Simulation summary

Ca3Y3Si4 (Amm2, orthorhombic) by r²SCAN -> atomic volume 24.6 Å³/atom
Cu2SnTe3 (Fdd2) by r2SCAN+rVV10 -> atomic volume 28.2 Å³/atom
RbNbOCl4 (C2, monoclinic) by r2SCAN+rVV10 -> atomic volume 24.5 Å³/atom
Ni5In3 (Cmmm) by r²SCAN -> atomic volume 13.9 Å³/atom
BaPb5S6 (C2/m, monoclinic) by r2SCAN+rVV10 -> atomic volume 27.3 Å³/atom
Ba4Ir2CuZn (P-6m2, hexagonal) by r2SCAN+rVV10 -> atomic volume 35.2 Å³/atom
LiTiVO5 (C2/c) by r²SCAN -> atomic volume 11.6 Å³/atom
Sn4SbAsSe2 (P2/m, monoclinic) by r2SCAN+rVV10 -> atomic volume 26.1 Å³/atom
AgPd2Br6 (C2/c, monoclinic) by r2SCAN+rVV10 -> atomic volume 26.2 Å³/atom
Ba2GaN (Pnma, orthorhombic) by r2SCAN+rVV10 -> atomic volume 28.4 Å³/atom
Na(NH3)2Br (C2/c, monoclinic) by r2SCAN+rVV10 -> atomic volume 11.9 Å³/atom
Mo4N3 (Imm2, orthorhombic) by r²SCAN -> atomic volume 10.8 Å³/atom
KLaCdCl6 (P-31c) by r2SCAN+rVV10 -> atomic volume 31.0 Å³/atom
UFeGa5 (P4/mmm) by r²SCAN -> atomic volume 17.6 Å³/atom
Au8Ga2Sn (C2/m, monoclinic) by r²SCAN -> atomic volume 19.3 Å³/atom
CaV2O4 (P1, triclinic) by r2SCAN+U -> atomic volume 12.1 Å³/atom [measured: CaV2O4 (Pnma): volume = 10.54 Å³/atom (diffraction)]